DFT results

PBEsol0+SOC gives CsRbCd2P2 [P4mm] an atomic volume of 28 Å³ per atom.
As measured, PtGe2 (Pnnm) has a volume of 17.39 Å³/atom (diffraction). r2SCAN-L predicts that platinum digermanide (PtGe2) [Pnnm] has an atomic volume of 18 Å³ per atom.
DFT-HSE06 predicts that GeCu2O4 [Fddd] (ε_biax = +2% in the (110) plane) has a strain perpendicular to the (110) plane of -1.494 %.
DFT-PBEsol gives Ga2TaNbO8 [Cm] a static dielectric constant of 15.
r2SCAN+D3(BJ)-ATM predicts that Sr2AlAsO6 [Fm-3m] (remark: without LO-TO splitting) has a highest-frequency Γ mode without LO–TO splitting of 807 cm⁻¹.
DFT-PBEsol predicts that ZrMoN2 [Pmmn] has an atomic volume of 11 Å³ per atom.
DFT-r2SCAN gives MgAgCu2 [P4/mmm] a computed VBM–CBM gap of 0.0 eV.
BEEF-vdW predicts that Hf2ZrMoC4 [Pmmm] (remark: doubtful: the average over energy may be far from the value at the Fermi level itself, and can even change the other way) has an electronic density of states near the Fermi level (within about 0.2 eV) of 0.382 states/eV per atom.
SevenNet-0 (machine-learned potential) gives YGa3N4 [Pmm2] an atomic volume of 13 Å³ per atom.
RS-DDH gives KNa2P [Pmmn] (ε_biax = +1.5% in the (001) plane) a computed VBM–CBM gap of 1.1 eV.
TASK predicts that LiTlSSe [I212121] has an electron band mass of 0.37 m_e.
PBEsol+SOC predicts that TaRuAs [F-43m] (ε_biax = +3% in the (111) plane) has a computed VBM–CBM gap of 0.3 eV.
DFT-PBEsol gives HgMg2S2Te [P3m1] an atomic volume of 26 Å³ per atom.
DFT-PBEsol predicts that Fe2Pd [Fd-3m] has an electronic density of states near the Fermi level (within about 0.2 eV) of 0.741 states/eV per atom, a spin polarization P close to the Fermi level of -12.15 %, a G_VRH of 96.69 GPa, an aggregate Young's modulus Y (VRH) of 249.7 GPa, a C11 of 306.8 GPa and a C12 of 145.5 GPa.
DFT-PBEsol gives Sr2AgMg [P4/mmm] an atomic volume of 32 Å³ per atom.
DFT-r2SCAN gives V2WRh [P4/mmm] (fixed Ti2WRh cell) (remark: doubtful) an e-ph resistivity at room temperature (I ∥ ab) of 125.8 μΩ·cm, a phonon-limited electrical resistivity ρc at room temperature of 179.3 μΩ·cm, a λ of 2.062 and an electron mean free path λ (300 K) of 0.963 nm.
As measured, CdTe (F-43m) has a thermal conductivity of 0.06 W/(cm K) (298 K, approximate value). DFT-r2SCAN gives zinc blende cadmium telluride a directionally averaged lattice thermal conductivity κL at room temperature of 6.502 W m⁻¹ K⁻¹ and a directionally averaged lattice thermal conductivity at room temperature without isotope scattering of 6.642 W m⁻¹ K⁻¹.
DFT-r2SCAN gives Cd3HgTe4 [Pm] (remark: without LO-TO splitting) a highest-frequency Γ mode without LO–TO splitting of 149 cm⁻¹.
DFT-PBEsol gives MgCd2ZnS4 [P-42m] a bulk modulus B0 of 64 GPa.
vdW-DF-cx predicts that Cs3RbAu2Bi2 [Pm] has an electron band mass of 0.22 m_e.
r2SCAN+SOC predicts that CaZn5S4Te2 [P3m1] (remark: doubtful: it includes the strain energy of another functional's geometry) has a formation enthalpy of -0.9 eV/atom.
DFT-HSE06 gives WTiS2Se2 [R3m] a computed VBM–CBM gap of 0.0 eV.
DFT-PBEsol predicts that CaZn3SeTeS2 [Pmm2] (remark: doubtful) has a static dielectric constant of 10.
DFT-PBEsol gives Ba2ScBiO6 [Fm-3m] a bulk modulus B0 of 136 GPa.
DFT-r2SCAN gives VAsP [C2/m] a G_VRH of 106.6 GPa, an aggregate Young's modulus Y (VRH) of 255.0 GPa, a Poisson's ratio (Hill) of 0.196, a polycrystalline longitudinal sound velocity of 6.973 km s⁻¹, an aggregate shear-wave velocity VS of 4.287 km s⁻¹ and a θD from the mean sound velocity of 571.5 K.
r2SCAN+rVV10+SOC gives Rb2ThCl4IBr [Cm] an atomic volume of 34 Å³ per atom.
OFR2 gives La2NiSn [R3m] a computed VBM–CBM gap of 0.0 eV.
r2SCAN+rVV10 gives PdAg8 [I4/mmm] a formation enthalpy of 0.0 eV/atom.
DFT-HSE06 predicts that LaScNi2 [Amm2] has a computed VBM–CBM gap of 0.0 eV.
DFT-PBEsol gives CuBC4N4 [P-43m] (-1.5% uniaxial strain along [001]) a computed minimum direct energy gap of 3.428 eV.
DFT-r2SCAN gives Sn9Si [R3m] (ε_biax = +3% in the (0001) plane) (remark: without LO-TO splitting) a highest-frequency Γ mode without LO–TO splitting of 313 cm⁻¹.
DFT-r2SCAN gives Mg2SnPbS2Se2 [Cm] an electron band mass of 0.31 m_e.